Computed values

HSE06 predicts that monoclinic CaZnTeO5 (space group C2/c) has a calculated maximum gap around the Fermi energy of 3.821 eV and a calculated occupied-unoccupied gap of 3.821 eV.
GW (G0W0@PBE) predicts that Rh replacing vanadium in gurimite (Ba3V2O8) (1 out of 4) has a calculated maximum gap around the Fermi energy of 2.681 eV and a calculated occupied-unoccupied gap of 2.681 eV. Measurements on undoped Ba3V2O8 (R-3m) find an optical gap of 3.57 eV (powder, diffuse reflectance edge).
LDA predicts that ZnSe has a calculated maximum gap around the Fermi energy of 1.097 eV and a calculated occupied-unoccupied gap of 1.097 eV. Experimentally, it has a band gap of 2.82 eV.
r2SCAN gives Ga substituting for Ge in CoGeO3 (space group C2/c) (1 in 8) (remark: doubtful) a calculated maximum gap around the Fermi energy of 1.084 eV and a calculated occupied-unoccupied gap of 0.017 eV.